DFT results

* titanite-type CaGe₂O₅ [#15]: BEEF-vdW computed maximum gap around the Fermi energy 2.910 eV, computed HOMO-LUMO gap 2.910 eV
* MgBaF₄ [#63], Cu replacing Mg (CuMg), substituted fraction x = 1/4: HISS computed maximum gap around the Fermi energy 6.427 eV, computed HOMO-LUMO gap 6.427 eV, total spin moment per cell 1 Bohr magnetons, maximum site-projected spin moment 0.861 Bohr magnetons [observed: undoped MgBaF4 (Cmc21): optical gap = 9.5 eV (absorption onset from transmission and excitation spectra)]
* VYO₄ [#141], Al replacing vanadium (Al_V), substituted fraction x = 1/6: HSE computed maximum gap around the Fermi energy 2.817 eV, computed HOMO-LUMO gap 0.000 eV, total spin moment per cell 2 Bohr magnetons, maximum site-projected spin moment 0.403 Bohr magnetons [observed: undoped VYO4 (I41/amd): band gap = 3.8 eV]
* Mg5ZnN4 [Pmmn], O substituting for N (6-fold site), 1 in 16: r²SCAN+D3(BJ) computed maximum gap around the Fermi energy 1.196 eV, computed HOMO-LUMO gap 0.000 eV
* InCrO3 [R-3], neutral H interstitial, 40-atom cell: r²SCAN computed maximum gap around the Fermi energy 0.916 eV, computed HOMO-LUMO gap 0.000 eV
* orthorhombic LaInO3 [Pnma], Ga substituting for In, 25% Ga: DD-r²SCANH computed maximum gap around the Fermi energy 5.438 eV, computed HOMO-LUMO gap 5.438 eV
* PdRbCsS₂ [#44]: DD-r²SCANH computed maximum gap around the Fermi energy 2.680 eV, computed HOMO-LUMO gap 2.680 eV
* BiHgRbBr₆ [#149]: ωB97X computed maximum gap around the Fermi energy 8.090 eV, computed HOMO-LUMO gap 8.090 eV
* Sn₂Zr₂S₃Se₅ [#156]: r²SCAN+rVV10 computed maximum gap around the Fermi energy 0.620 eV, computed HOMO-LUMO gap 0.620 eV
* TaKO₃ [#12], neutral interstitial Li atom (Liᵢ), cell size N_atoms = 30: GW (G₀W₀@r²SCAN) computed maximum gap around the Fermi energy 4.390 eV, computed HOMO-LUMO gap 1.824 eV [observed: undoped TaKO3 (Pm-3m): band gap = 3.4 eV]
* Sr₃SeTe₂ [#12], P replacing Se (PSe), substituted fraction x = 1/5: r²SCAN computed maximum gap around the Fermi energy 1.469 eV, computed HOMO-LUMO gap 0.447 eV
* PbFAt, Sb replacing Pb (SbPb) in a sheet, substituted fraction x = 1/8: HSE03 computed maximum gap around the Fermi energy 1.131 eV, computed HOMO-LUMO gap 1.131 eV, total spin moment per cell 1 Bohr magnetons, maximum site-projected spin moment 0.567 Bohr magnetons
* PdPtS₄ [#14]: SCAN+rVV10 computed maximum gap around the Fermi energy 0.583 eV, computed HOMO-LUMO gap 0.583 eV
* Pt₂TiHfSe₈ [#5], neutral Hf on the Pt site (HfPt) (site 2 of 2), cell size N_atoms = 36: HSE06+D3(BJ) computed maximum gap around the Fermi energy 1.102 eV, computed HOMO-LUMO gap 1.102 eV
* InMnF3 [P-1], Bi substituting for Mn, 1 in 6: HISS (remark: not the ground state) computed maximum gap around the Fermi energy 0.537 eV, maximum site-projected spin moment 4.440 Bohr magnetons
* ZnMnCr₂F₈ [#12]: HSE (remark: not the ground state) computed maximum gap around the Fermi energy 3.079 eV, computed HOMO-LUMO gap 3.079 eV, maximum site-projected spin moment 4.437 Bohr magnetons
* Cs5CuBi2 [R-3m]: DSH computed maximum gap around the Fermi energy 1.380 eV, computed HOMO-LUMO gap 1.380 eV
* YHBrI [#187], neutral I vacancy (VI), cell size N_atoms = 32: LDA computed maximum gap around the Fermi energy 1.988 eV, computed HOMO-LUMO gap 0.449 eV
* kesterite SnZnCu₂Se₄, Li replacing Cu (LiCu) (site 1 of 2), substituted fraction x = 1/8: HISS (remark: doubtful) computed maximum gap around the Fermi energy 1.558 eV [observed: undoped SnZnCu2Se4 (I-4): band gap = 1.0 eV (direct)]
* 4H-Ge: HSE computed maximum gap around the Fermi energy 0.649 eV, computed HOMO-LUMO gap 0.649 eV
* HgGaTeI, Ge substituting for Ga in a sheet, 1 in 9: HSE computed maximum gap around the Fermi energy 1.068 eV, maximum site-projected spin moment 0.142 Bohr magnetons
* GeCu₂O₄ [#70], W replacing Ge (WGe), substituted fraction x = 1/4: revPBE0 computed maximum gap around the Fermi energy 2.565 eV, computed HOMO-LUMO gap 0.726 eV, total spin moment per cell 0.000 Bohr magnetons, maximum site-projected spin moment 0.718 Bohr magnetons
* SrS₂ [#15], neutral interstitial S (Sᵢ), cell size N_atoms = 24: HSE computed maximum gap around the Fermi energy 2.240 eV, computed HOMO-LUMO gap 2.240 eV [observed: SrS2 (C2/c): band gap = 2.47 eV (nanostructure, diffuse reflectance)]
* wurtzite ZnS [P63mc]: optB88-vdW computed maximum gap around the Fermi energy 2.366 eV, computed HOMO-LUMO gap 2.366 eV [observed: band gap = 3.91 eV (2H, 2 K, gap at Gamma)]
* Hg₄BeSe₅ [#82], P replacing Se (PSe) (next to 4 Hg), x_P = 20%: r²SCAN computed maximum gap around the Fermi energy 0.290 eV, computed HOMO-LUMO gap 0.000 eV
* WO₃ [#113]: HSE06@PBE computed maximum gap around the Fermi energy 2.783 eV, computed HOMO-LUMO gap 2.783 eV [observed: WO3 (P21/c): band gap = 2.62 eV]
* InNaK₂Br₄ [#10], Pb replacing Na (PbNa), substituted fraction x = 1/4: LDA computed maximum gap around the Fermi energy 2.064 eV, computed HOMO-LUMO gap 0.196 eV
* Sr2CdAs2 [Cmc21], neutral Cd vacancy, 30-atom cell: revTPSS computed maximum gap around the Fermi energy 0.782 eV, computed HOMO-LUMO gap 0.000 eV
* HPbOI, P replacing O (PO) in a sheet, x_P = 16.7%: HSE (remark: doubtful) computed maximum gap around the Fermi energy 1.487 eV, total spin moment per cell 1 Bohr magnetons
* stannite-type HgCu₂GeS₄: HSE computed maximum gap around the Fermi energy 1.182 eV, computed HOMO-LUMO gap 1.182 eV [observed: HgCu2GeS4 (high-temperature orthorhombic, Pmn21): band gap = 1.6 eV]
* Ga₂Na₂GeS₆ [#43]: B3PW91 computed maximum gap around the Fermi energy 4.261 eV, computed HOMO-LUMO gap 4.261 eV [observed: band gap = 3.29 eV (orthorhombic)]
* hafnon (HfSiO₄), Au replacing Hf (AuHf), substituted fraction x = 1/8: DD-r²SCANH computed maximum gap around the Fermi energy 4.529 eV, computed HOMO-LUMO gap 1.909 eV, total spin moment per cell 1 Bohr magnetons, maximum site-projected spin moment 0.402 Bohr magnetons [observed: undoped HfSiO4 (amorphous): band gap = 6.0 eV]